Benchmark for Na3MoO3F3 (R3)

Volume. Measurements give 13.31 Å³/atom (diffraction). Calculations give 13.86 Å³/atom with PET-OMat-S (machine-learned potential), 13 Å³/atom with PBEsol0, 13.02 Å³/atom with vdW-DF3-opt1, 13.97 Å³/atom with CHGNet 0.3.0 (machine-learned potential), 12.88 Å³/atom with r²SCAN+rVV10, 13.91 Å³/atom with DFT-PBE, 13.29 Å³/atom with DFT-PBEsol, 12.24 Å³/atom with DFT (LDA), 13.44 Å³/atom with hybrid DFT (HSE06), 14.19 Å³/atom with MACE-MPA-0 (machine-learned potential) and 13.12 Å³/atom with DFT (r2SCAN).

Lattice constant c. Measurements give 14.546 Å (diffraction). Calculations give 14.71 Å with hybrid DFT (HSE06), 14.54 Å with DFT (r2SCAN) and 14.61 Å with DFT-PBEsol.

Lattice constant a. Measurements give 5.631 Å (diffraction). Calculations give 5.591 Å with DFT (r2SCAN), 5.626 Å with DFT-PBEsol and 5.62 Å with hybrid DFT (HSE06).